| Crystal | Symmetry | Case | Theory | Remark | Result | observed |
|---|---|---|---|---|---|---|
| Zr2Zn3 | Fdd2 | (100) surface, 6.9 Å film | HSE12s | - | average DOS within approximately ±0.2 eV of the Fermi level 0.814 states/eV per atom | - |
| In2Al10P4Bi3As5 | P1 | - | DFT (PBEsol) | - | average volume per atom 25 Å3/atom | - |
| Ga$_2$PtIrBa | #129 | - | PET-OMat-S (machine-learned potential) | - | incompressibility 78 GPa | - |
| BiSbOS$_2$ | #67 | sulfur-site selenium (SeS) (4-fold site), 1 out of 12 | rMS-RPBEl | doubtful: it includes the strain energy of another functional's geometry | ΔE$_{sub}$ -0.1 eV | - |
| Zn$_3$Pd | #139 | neutral vacant palladium site (VPd), 36-atom supercell | DFT (PBEsol) | - | average DOS within approximately ±0.4 eV of the Fermi level 0.245 states/eV per atom | - |
| Sc3GeS2 | P-3m1 | - | DFT (PBEsol) | - | average DOS within approximately ±0.4 eV of the Fermi level 0.471 states/eV per atom | - |
| trirutile Cr$_2$TeO$_6$ (001) surface | - | thickness t = 9.1 Å | DFT (PBEsol) | - | largest single-site spin moment (m$_{max}$) 2.468 Bohr magnetons | - |
| TiO$_2$ | #62 | - | DFT (PBEsol) | - | average volume per atom 17 Å3/atom | TiO2 (P42/mnm): volume 10.39 Å³/atom (diffraction) |
| Bi$_2$CdMgNaRb | #25 | - | GAM | - | average volume per atom 38 Å3/atom | - |
| PbSi$_2$Ge$_3$ | #20 | - | DFT (PBEsol) | - | modulus of rigidity (Hill average) 41.97 GPa; Young's modulus E in the Hill approximation 103.4 GPa; ω$_{max}$(Γ) of the simulation cell 395.7 1/cm; Voigt-Reuss-Hill Poisson ratio ν$_{VRH}$ 0.232; polycrystalline longitudinal sound velocity 4.670 km s⁻¹; transverse sound velocity v$_t$ of the polycrystalline aggregate 2.757 km s⁻¹ | - |
| AlB2-type NbB2 | P6/mmm | La substituting for Nb, 1 in 8 | mBEEF | - | average DOS within approximately ±0.4 eV of the Fermi level 0.337 states/eV per atom | - |
| TaKO$_3$ | #65 | neutral vacant potassium site (VK), vs. pure elements, 30 atoms/cell | BEEF-vdW | doubtful: it includes the strain energy of another functional's geometry | ΔE$_f$ 3.7 eV | - |